r²SCAN predicts that Rb2Sr2W3O12 in C2 has an optical dielectric constant of 2.71, a frequency of the lowest Γ-point optical mode of 43 cm⁻¹ and a maximum zone-center phonon frequency with LO-TO splitting of 947 cm⁻¹.
G0W0 with spin-orbit coupling predicts that Sr2Sb2O2Se3 in C2/m has a calculated energy band gap of 1.43 eV. Experimentally, Sr2Sb2O2Se3 (P21/c) has an optical gap of 1.72 eV (at an unstated temperature, by diffuse reflectance, on a powder).
r2SCAN, of the electrons alone predicts that KLi2In2As3 in P-4m2 has a n of 3.042 and an optical anisotropy Δn of 0.275.
r²SCAN gives BaAgO2 in Ama2 a calculated energy band gap of 0.00 eV.
Boltzmann equation in PET-MAD, on a structure that the potential relaxed and DFT didn't predicts that hexagonal La2O2S in P-3m1 (temperature: 300) has an average lattice thermal conductivity at 300 K from the Boltzmann transport equation with a machine-learned potential of 9.55 W/(m K), a phonon thermal conductivity in the direction of highest conductivity at 300 K from Boltzmann transport calculations with an ML potential of 10.20 W/(m K), a lowest principal lattice thermal conductivity (LTC) at 300 K from a phonon BTE calculation with a machine learning potential (MLP) of 8.24 W/(m K), a max/min LTC anisotropy at 300 K (MLIP-BTE) of 1.24, an isotopically pure mean κL at 300 K (MLIP, BTE) of 9.57 W/(m K) and a mean ratio of phonon linewidth to phonon frequency at 300 K from the Boltzmann equation with MLIP force constants of 1.8 %. In experiments on it, the thermal conductivity is 0.05 W/(cm K) (hexagonal, single crystal).
r²SCAN gives LiTiON in Pbcm (spin polarisation off) a calculated energy band gap of 0.30 eV.
the Bethe-Salpeter equation (on r2SCAN's bands) predicts that Nb2O4BrF in Cm has a BSE binding energy of the lowest singlet exciton of 0.605 eV, an energy separation from S1 to the first bright excitonic state of 0.000 meV, a total oscillator strength f_tot of the first bright exciton of 0.24 per nm³, a lowest bright exciton oscillator strength for optimally polarised light of 0.7 per nm³ and an exciton singlet–triplet splitting of 14.2 meV.
r²SCAN predicts that SmH3 in I4/mmm has a formation energy of -0.63 eV/atom.